HfTiCN (P4/mmm), +1% biaxial strain in the (001) plane | MS2 | calculated bandgap 0.00 eV
rock-salt LiBr (Fm-3m), at 6 GPa | rSCAN | calculated bandgap 6.45 eV [expt.: LiBr (Fm-3m) at ambient pressure: band gap 7.6 eV]
Zn4SeS3 (P-43m), at 5 GPa | HSE06@PBE | calculated bandgap 3.27 eV
SnGeO4 (Pmn21), +1% uniaxial strain along [100] | PBE | calculated bandgap 0.67 eV
SnRb<sub>2</sub>O<sub>2</sub> (P2<sub>1</sub>2<sub>1</sub>2<sub>1</sub>) | r2SCAN | calculated bandgap 2.54 eV
Ga<sub>3</sub>InTeSe<sub>3</sub> (P3m1), at 3 GPa | LDA | calculated bandgap 0.00 eV
LaCuOSe (lanthanum copper oxyselenide) (P4/nmm), on the lattice of LaCuOTe | PBE0 | calculated bandgap 2.54 eV [expt.: unstrained LaCuOSe (P4/nmm): band gap 2.8 eV (powder, diffuse reflectance absorption edge)]
B<sub>4</sub>N<sub>3</sub>P (Cm), +1.5% biaxial strain in the (001) plane, other dimensions held | PBEsol | calculated bandgap 1.37 eV
TiO<sub>2</sub> (titania) (Fd-3m) | PBEsol | calculated bandgap 3.33 eV [expt.: TiO2 (phase not stated): band gap 2.9 eV]
Al<sub>2</sub>InSb<sub>3</sub> (P3m1) | GW (G0W0 from LDA) | calculated bandgap 1.05 eV
CoLiCsF<sub>4</sub> (P4/mmm), at 3 GPa | HSE03 | calculated bandgap 0.00 eV
2H β-CuCNS | PBE | calculated bandgap 2.04 eV [expt.: band gap 3.6 eV]